At the DFT (r2SCAN) level, Au2CuInSn4 (space group P2/m) shows a formation energy per atom of -0.04 eV per atom.
At the AM05 level, AuInSn2 (space group P-3m1, No. 164) shows a mean density of states in a window of roughly ±0.2 eV centred on E_F of 0.375 states/eV per atom and an avg. Fermi velocity v_F of 9.033 10⁵ m/s.
In the lab, Si0.5Ge0.5 (diamond-type random alloy, Fd-3m) shows a highest zone-centre phonon of 490 cm⁻¹ (film, 300 K, Raman scattering). According to DFT (PBEsol), SiGe (space group I-4m2, No. 119) (uniaxially strained by +3% along [110], zero transverse strain) (remark: without LO-TO splitting) has an ω_max(Γ) of 455 cm⁻¹.
At the MACE-MPA-0 (machine-learned potential) level, InGaPAs (space group P1, No. 1) (ordered P1 structure with 58% unlike-atom pairs) shows a formation energy per atom of -0.30 eV per atom.
At the DFT (PBE) level, a 2D slab of TiSnS4 (uniaxially strained by -1.5% along a shortest lattice vector) shows a calculated E_g of 0.00 eV.
According to DFT (r2SCAN), a sheet of TaSn3Se8 has a unit cell dimension a of 6.667 Å, a b of 7.626 Å, an avg. NN distance r_NN of 2.650 Å, a thickness between the outermost atoms of 3.152 Å, a minimum first-shell distance around Sn of 2.705 Å and a maximum distance from Sn to its first-shell neighbors of 2.751 Å.
According to DFT (PBEsol), BaFe2HfO6 (space group R3) (-2.4% biaxial strain in the (0001) plane) (remark: doubtful) has an average electron effective mass of 5.44 m_e.
At the SevenNet-0 (machine-learned potential) level, Sc3InBN5 (space group R3m) shows a formation energy per atom of -0.77 eV per atom.
At the DFT (LDA) level, PbSnSeTe (space group P4/mmm) (-1% uniaxial strain along [110]) shows an E_strained − E_unstrained of 1.491 meV per atom and an applied uniaxial stress (σ > 0 for tension) of -1.544 GPa.
At the MACE-MPA-0 (machine-learned potential) level, Ti3Co3Ge2Si (space group P-6, No. 174) shows a bulk modulus B_0 of 181 GPa.
As measured, MoN (hexagonal) has a density of 9.18 g/cm³ (theoretical density). According to DFT (PBEsol), delta2-molybdenum mononitride has a mass density of 9.276 g cm⁻³, an avg. NN distance r_NN of 2.153 Å, a unit cell dimension a of 2.893 Å, a c-axis length of 5.433 Å and an average Mo-site bond length (6 nearest neighbors) of 2.153 Å.
According to DFT (PBEsol), ErScAuGa (space group F-43m, No. 216) has a mean density of states in a window of roughly ±0.2 eV centred on E_F of 1.758 states/eV per atom, an avg. Fermi velocity v_F of 1.518 10⁵ m/s, a spin polarisation of the electronic states near the Fermi level of -67.14 % and a maximum local spin moment of 2.498 μ_B.
At the PET-OMat-S (machine-learned potential) level, Li2SnWO6 (space group R3, No. 146) (remark: without LO-TO splitting) shows an ω_max(Γ) of 829 cm⁻¹.
According to DFT (PBE), Al3InP4 (space group Amm2, No. 38) (under uniaxial strain of +1.5% in the [100] direction) (remark: without LO-TO splitting) has an ω_max(Γ) of 421 cm⁻¹.
At the DFT (r2SCAN) level, a 2D slab of silicon ditelluride (SiTe2) (remark: doubtful) shows a WF of 4.96 eV.
At the MACE-MPA-0 (machine-learned potential) level, PtAgCu2 (space group P2, No. 3) shows a formation energy per atom of -0.01 eV per atom.
At the DFT (r2SCAN) level, WSnTe4 (space group P3m1) shows a calculated E_g of 0.00 eV.
At the HSE06@PBE level, a 2D slab of Sb4SSe2Te3 shows a calculated lowest direct band-gap energy E_dir of 1.302 eV.
According to HSE06@PBE, Na2WO4 (space group Fd-3m) (+2.4% biaxial strain in the (001) plane) has a calculated E_g of 6.34 eV.
According to PET-MAD-S 1.6 (machine-learned potential), δ-WN (space group P-6m2) (-1% biaxial strain in the (0001) plane) has a wavenumber of the lowest-lying optical phonon at the Brillouin zone centre (negative if imaginary) of 402.5 cm⁻¹.
At the DFT (PBEsol) level, Al3P2As (space group Imm2) (-2.25% uniaxial strain along [001]) shows a wavenumber of the lowest-lying optical phonon at the Brillouin zone centre (negative if imaginary) of 106.1 cm⁻¹ and a mean electronic dielectric constant ε_∞ of 8.721.
At the DFT (r2SCAN) level, CsCu2Cl3 (space group Cmcm, No. 63) (+4.5% biaxial strain parallel to (001)) shows an average electron effective mass of 0.44 m_e.
According to DFT (PBE), a sheet of GaAsP2 has a calculated E_g of 0.35 eV.
According to B3LYP, Li2NbBiO6 (space group R3, No. 146) has a calculated E_g of 3.20 eV.